First-principles data

crystal  space group  case  expt.  theory  remark  result
HfNb3Pt4Si4  Pm  -  -  PET-OMat-S (machine-learned potential)  -  K_0 209 GPa
Al3GaBP5  Cm  +1% uniaxial strain along [001]  -  hybrid DFT (HSE06)  -  a 19.44 Å; lattice parameter b 3.697 Å; c 5.361 Å; D_calc 2.837 g/cm³; mean NN distance 2.214 Å; shortest bond length from B to its first coordination sphere 1.988 Å
TaMnCoAl  F-43m  +2.4% biaxial strain in the (110) plane  -  PET-OMat-S+D3(BJ) (machine-learned potential)  -  E_strain 19.00 meV atom⁻¹; mean in-plane stress (negative in compression) 9.457 GPa
silica  P-3m1  -  SiO2 (amorphous, fused silica): band gap = 9.0 eV (298 K)  N12-SX  -  computed VBM–CBM gap 8.91 eV
C15 uranium dialuminide  -  -  -  DFT-PBEsol  -  lowest zone-centre optic mode frequency (negative when imaginary) 25.01 cm-1
InAsS3Se  P1  -  -  PET-OMat-S (machine-learned potential)  -  K_0 12 GPa
MoPO5  C2/c  at 4 GPa  MoPO5 (Cc) at ambient pressure: volume = 12.23 Å³/atom (300 K, diffraction)  N12  -  volume per atom 11.6 Å³/atom
AlGeTe3  P-31m  -  -  r2SCAN+rVV10  -  enthalpy of formation -0.29 eV atom⁻¹
LaAlSiO  P63mc  at 2.5 GPa  -  DFT (r2SCAN)  -  directionally averaged hole effective mass (harmonic mean) 0.656 m_e
Ti2TaIr  Ama2  -  -  PET-MAD-S 1.6 (machine-learned potential)  -  enthalpy of formation -0.59 eV atom⁻¹
Ba2IrHgN  P4/mmm  -  -  HISS  -  volume per atom 25.9 Å³/atom
Co3NiS6  R-3  -  -  DFT-PBEsol  -  near-Fermi-level density of states (DOS, window half-width ≈ 0.2 eV) 0.557 states/eV per atom
WTiIr2O8  Cmm2  -1% biaxial strain in the (100) plane  -  DFT (LDA)  -  E_strain 4.382 meV atom⁻¹; mean in-plane stress (negative in compression) -6.845 GPa
SrCa3Au4  P3m1  -  -  PET-OMat-S (machine-learned potential)  -  C44 9.93 GPa; ν (Hill average) 0.410; longitudinal sound velocity v_l (polycrystalline) 2.323 km s⁻¹; shear sound speed (polycrystalline) 0.905 km s⁻¹; Debye temperature from elastic wave velocities 97.47 K
FeIrNi6  P4/mmm  -  -  PET-OMat-S (machine-learned potential)  -  volume per atom 11.5 Å³/atom
HgGeSe  Pmn21  +3.6% biaxial strain in the (001) plane, other dimensions held  -  DFT (LDA)  doubtful  E_strain 14.57 meV atom⁻¹